vdW-DF2 predicts that orthorhombic ordered Hg₀.₅Mg₀.₅Se (Pmmn) has a volume of 30.7 Å³ per atom.
PBEsol predicts that monoclinic SnTiCa₂PN₃ (Pm) (-2.4% biaxial strain in the (001) plane) has a volume of 14.3 Å³ per atom.
r2SCAN gives cubic Rh₄Zr₄SbAs₃ (P4̄3m) (-0.75% uniaxial strain along [001]) a volume of 19.2 Å³ per atom.
PBEsol predicts that trigonal CdAg₃KC₆N₆ (P312) (+1.5% biaxial strain in the (0001) plane) has a volume of 19.9 Å³ per atom.
r2SCAN gives Ag5Al (Cmmm) a volume of 16.9 Å³ per atom.
PET-OMat-S (machine-learned potential) gives Au6AgAl2 (Fmmm) a volume of 17.3 Å³ per atom.
PET-OMAD-S (machine-learned potential) gives Sc5SiSe4S (C2/m) (-3% biaxial strain in the (001) plane) a volume of 19.9 Å³ per atom.
r2SCAN predicts that trigonal Mg₆SeS₂Te₃ (P31m) (-0.5% biaxial strain in the (0001) plane) has a volume of 28.2 Å³ per atom.
r2SCAN+rVV10 predicts that monoclinic ordered PbSe₀.₅Te₀.₅ (Cm) has a volume of 31.7 Å³ per atom.
MACE-MPA-0 (machine-learned potential) gives hexagonal In₂PdIrMg₄ (P6̄m2) a volume of 20.1 Å³ per atom.
SG4 predicts that RuZrWN2 (R3m) has a volume of 11.8 Å³ per atom.
MACE-MPA-0 (machine-learned potential) predicts that orthorhombic PtRh₂Mo (Pmm2) (+2.25% uniaxial strain along [010]) has a volume of 14.9 Å³ per atom.
PET-OMat-S+D3(BJ) (machine-learned potential) predicts that triclinic C₁₄H₄S₁₂ (P1̄) (+1.2% biaxial strain in the (010) plane) has a volume of 15.1 Å³ per atom. Measurements on unstrained C14H4S12 (P-1) find a volume of 15.67 Å³/atom (292 K, diffraction).
PBEsol gives cubic PdTe (Fm3̄m) (+1% biaxial strain in the (001) plane) a volume of 21.2 Å³ per atom. Experiment gives unstrained PdTe (P63/mmc) a volume of 21.17 Å³/atom (diffraction).
TPSS gives rhombohedral Bi₈Te₃ (R3̄m) (at 8 GPa) a volume of 30.6 Å³ per atom.
PBEsol gives NiTa2O6 (Cmmm) (remark: not the ground state) a volume of 11.2 Å³ per atom. In the lab, NiTa2O6 (P42/mnm) shows a volume of 11.33 Å³/atom (diffraction).
HSE06 predicts that trigonal CdCuNaS₂ (P3m1) has a volume of 20.4 Å³ per atom.
PBEsol predicts that monoclinic In₂Ag₂Au₇ (C2/m) (+0.5% uniaxial strain along [001]) has a volume of 18.7 Å³ per atom.
r2SCAN predicts that tetragonal Cu₃PSe₄ (I4̄2m) has a volume of 20.5 Å³ per atom. In the lab, Cu3PSe4 (Pmn21) shows a volume of 20.45 Å³/atom (diffraction).
HSE06 predicts that rhombohedral HfLa₂CaO₆ (R3̄) has a volume of 14.7 Å³ per atom.
MACE-MPA-0 (machine-learned potential) predicts that hexagonal SnY₂MgO₆ (P6̄m2) has a volume of 13.8 Å³ per atom.
PBEsol gives tetragonal NiPtFeTi (P4mm) a volume of 13.1 Å³ per atom.
SevenNet-0 (machine-learned potential) predicts that Cs2LiLuI6 (P4/mmm) (P4/mmm order with 33% unlike pairs) has a volume of 45.1 Å³ per atom.
r2SCAN predicts that ScAl2Ga6 (P6/mmm) has a volume of 17.2 Å³ per atom.